At the PBEsol level, Ba2HfPbO6 (P4/mmm) (remark: doubtful) shows a hole mass (harmonic mean over directions) of 0.834 m_e.
At the PBE level, cubic SrHfO3 (Pm-3m) shows a calculated smallest direct gap of 4.063 eV. When SrHfO3 (Pnma) is measured, the band gap is 6.1 eV (film, spectroscopic ellipsometry).
At the MACE-MPA-0 (machine-learned potential) level, SnCSi2O8 (Pmmm) (remark: without LO-TO splitting) shows a highest zone-center phonon frequency of 912 cm-1.
According to PBEsol, NiAg (P-6m2) has a formation energy of 0.28 eV/atom.
According to PBE, a sheet of BiAsSe2Te (on the lattice of BiSbSe2Te) has an ionization energy of 5.76 eV.
According to PBE, Cu3SbSe4 (R3m) (at p = 4.5 GPa) has a volume of 21.9 Å³/atom. Experiment gives Cu3SbSe4 (I-42m) at ambient pressure a volume of 22.59 Å³/atom (diffraction).
According to PBEsol, GeSi2O6 (C222) (under uniaxial strain of +2% in the [001] direction) has a longest distance from O to its first shell of neighbours of 1.735 Å and a mean transverse strain of -0.863 %.
At the r²SCAN+D4 level, a free-standing 2D crystal of NaGaSSe shows a density of states within about 0.2 eV of the Fermi level of 1.226 states/eV per atom.
At the PBEsol level, GaAl3N4 (Pm) (under uniaxial strain of +1.2% in the [100] direction) shows a calculated band gap of 3.37 eV. As measured, Al0.75Ga0.25N (alloy, wurtzite, P63mc) has a band gap of 5.25 eV (film, 300 K, deep-UV photoluminescence).
According to PBEsol, chalcopyrite BeSiN2 (I-42d) (+0.8% uniaxial strain along [001]) has a calculated band gap of 3.46 eV.
At the EAM (force field) level, B2 TiCu (Pm-3m) (started as P4/mmm) shows an energy relative to the P-6m2 structure of -66.83 meV/atom.
According to r²SCAN, Si2CGe (Cm) (under uniaxial strain of +3% in the [100] direction) has a volume of 14.9 Å³/atom.